Task: estimate the PBE result for Ba2O6SbTa (P4/mmm, No. 123).
Answer: average volume per atom 15.5 Å³/atom

Q: What does PBE give for HInO2 (Pmn2_1, No. 31) (biaxially strained by -2.4% in the (001) plane)?
A: The average volume per atom is 10.1 Å³/atom.
When unstrained HInO2 (Pmn21) is measured, the volume is 9.80 Å³/atom (diffraction).